Crystal & Symmetry & Case & Method & Bulk modulus [GPa] & lab value \\
\hline
Ru3WCu2Ti2 & No. 99 & in the unit cell of Ta2Ti2WRu3 & r2SCAN & 86 & - \\
rocksalt cadmium monoxide & - & - & PET-OMat-S (machine-learned potential) & 123 & bulk modulus = 150 GPa (powder, high-pressure X-ray diffraction) \\
Pd6Ta7 & No. 166 & - & MACE-MPA-0 (machine-learned potential) & 231 & - \\
Cr2VB4 & No. 71 & - & MACE-MPA-0 (machine-learned potential) & 316 & - \\
HgAu2GeS4 & No. 31 & - & MACE-MPA-0+D3(BJ) (machine-learned potential) & 40 & - \\
CuY & No. 63 & - & r2SCAN & 70 & CuY (Pm-3m): bulk modulus = 70.1 GPa (single crystal, from measured single-crystal elastic constants) \\
TlLa2NaSe4 & No. 10 & - & PET-OMat-S (machine-learned potential) & 33 & - \\
NbPbF6 & No. 225 & - & PBEsol & 52 & - \\
BeHg3S2Se2 & No. 35 & - & PET-MAD-S 1.6 (machine-learned potential) & 58 & - \\
In6ScMg & No. 123 & - & PBEsol & 54 & - \\
MnSrSeO6 & No. 149 & - & r2SCAN & 120 & - \\
EuMg2AgSi & I4mm & - & SevenNet-0 (machine-learned potential) & 47 & - \\